Computed values

- orthorhombic ZrMo2O8, under uniaxial strain of +1% in the [001] direction: r2SCAN+SOC total energy per atom referenced to zero strain 0.494 meV atom⁻¹, uniaxial stress (tension positive) 0.858 GPa
- RhCu2Al4 [I4/mmm, #139]: MACE-MPA-0 (machine-learned potential) formation energy from the elements -0.41 eV atom⁻¹
- In2Ga3As4Sb [R3m, #160], (0001) in-plane biaxial strain of +1%: DFT-r2SCAN calculated electronic band gap 0.00 eV
- Hg2ZnSeTe2 [Imm2, #44], external pressure of 1.5 GPa: Stillinger-Weber (force field) V/N 29.0 Å3/atom
- Nb3WO8 [Pm-3m, #221], +2.4% strain along [111], no Poisson relaxation: DFT-HSE06 average DOS within approximately ±0.4 eV of the Fermi level 0.727 states/eV per atom, total energy per atom referenced to zero strain 5.705 meV atom⁻¹, uniaxial stress (tension positive) 8.064 GPa
- BS [Fmm2, #42]: r2SCAN+D3(BJ) lowest q = 0 optical phonon frequency ν_opt (minus sign if imaginary) 199.6 cm⁻¹
- HfMoSn2S8 [C2/m, #12], external pressure of 0.5 GPa: HSE03 calculated electronic band gap 0.00 eV
- MgCd2O3 [P-3m1, #164]: LAK calculated electronic band gap 1.44 eV
- Ag2HgPbTe4 [I-42m, #121]: DFT-r2SCAN V/N 34.8 Å3/atom
- BeHf [Cmcm]: SCAN average DOS within approximately ±0.2 eV of the Fermi level 1.121 states/eV per atom, average vF 2.955 10⁵ m/s
- Ta4Mo3 [P6/mmm, #191]: DFT-r2SCAN calculated electronic band gap 0.00 eV
- Zn2AlGa3O8 [R-3m, #166]: r2SCAN+D3(BJ)-ATM formation energy from the elements -2.25 eV atom⁻¹
- PSe2S3F [P1]: rVV10 (remark: without LO-TO splitting) maximum zone-center phonon frequency (no LO-TO splitting) 632 cm⁻¹
- Cd2MnI6 [P-31m, #162]: DFT-HSE06 maximum atom-resolved spin moment 4.544 Bohr magnetons
- NaHS [P2_1/m, #11]: HSE12 (remark: without LO-TO splitting) maximum zone-center phonon frequency (no LO-TO splitting) 2686 cm⁻¹
- YAlPAs [Cc, #9]: DFT-PBEsol calculated electronic band gap 0.00 eV
- Ti3HfAl8 [P3m1, #156]: DFT-r2SCAN V/N 16.1 Å3/atom
- Cd5MgS4Te2 [P3m1, #156]: PET-OMat-S (machine-learned potential) formation energy from the elements -0.67 eV atom⁻¹
- InAl2N3 [P3m1, #156], external pressure of 1.5 GPa: SOGGA11 V/N 11.9 Å3/atom
- InGaAs2 [I-42d, #122]: DFT-r2SCAN formation energy from the elements -0.42 eV atom⁻¹
- Ti2NAs [P6_3/mmc, #194]: DFT-HSE06 formation energy from the elements -1.40 eV atom⁻¹
- Al3NPAs [Imm2, #44], external pressure of 7.5 GPa: SCAN calculated Eg (direct) 0.937 eV
- HfNb2Mn3 [P4/mmm, #123]: DFT-r2SCAN net spin moment 0.05 μB per atom
- Ti3Ir [Immm, #71]: DFT-PBEsol calculated electronic band gap 0.00 eV [lab value: Ti3Ir (Pm-3n): band gap = 0 eV (a metal, no gap)]